Computed values

## Y3Al2 (P42/mnm), (1 0 0) surface, 12.4 Å slab
DFT (PBE) results
calculated VBM–CBM gap: 0.00 eV

## WSSe (R3m), sheet, 3 layers
PBE+rVV10L results
calculated VBM–CBM gap: 0.53 eV
experimental value: WSSe (R3m): optical gap = 1.84 eV (film, 1 layer, photoluminescence band centre)

## Pb2SnSe2Te (Imm2), (0 1 0) surface, 12.4 Å slab
HSE06@PBE results
calculated VBM–CBM gap: 0.96 eV

## ordered Ta0.5Nb0.5As0.5P0.5 (Pc), (0 1 0) surface, 14.5 Å slab
BLYP results
calculated VBM–CBM gap: 0.00 eV

## ordered Zr0.2Ti0.8N (C2/m), (1 0 0) surface, 4.4 Å slab
r2SCAN meta-GGA results
calculated VBM–CBM gap: 0.00 eV

## YPtSb (F-43m), (1 1 0) surface, 13.8 Å slab
DFT (PBEsol) results
calculated VBM–CBM gap: 0.00 eV
experimental value: bulk YPtSb (F-43m): band gap = 0.16 eV (high-temperature resistivity)

## Sb (Im-3m)
PW91+SOC results
calculated VBM–CBM gap: 0.00 eV
experimental value: Sb (amorphous): band gap = 0.1 eV

## Sc4O3S3 (R32)
DFT (PBE) results
calculated VBM–CBM gap: 1.38 eV

## Li2HfF6 (P-31m), (10-10) surface, 4.3 Å slab
DFT (PBE) results
calculated VBM–CBM gap: 7.64 eV

## W3Ru3Al2Si (P-6)
DFT (PBEsol) results
calculated VBM–CBM gap: 0.00 eV

## Ta2ZnS4 (P-3m1), 2D sheet, N = 2 layers
DFT-LDA results
calculated VBM–CBM gap: 0.00 eV

## Pb3S2Se (P-3m1), (11-20) surface, 8.4 Å slab
HSE06 hybrid DFT results
calculated VBM–CBM gap: 1.83 eV

## ordered Mo0.25W0.75S2 (R3m), 2D sheet, N = 2 layers
PBE0@PBE results
calculated VBM–CBM gap: 2.53 eV
experimental value: Mo0.25W0.75S2 (R3m): optical gap = 1.9 eV (nanostructure, 1 layer, 295 K, reflectance contrast)

## cotunnite-type CaH2 (Pnma)
HSE06@PBE results
calculated VBM–CBM gap: 4.19 eV

## Co3Cu2 (C2/m), (001) surface, 11.8 Å film
DFT (PBEsol) results
calculated VBM–CBM gap: 0.00 eV

## CaMgO2 (P4/mmm)
HSE06 hybrid DFT results
calculated VBM–CBM gap: 4.71 eV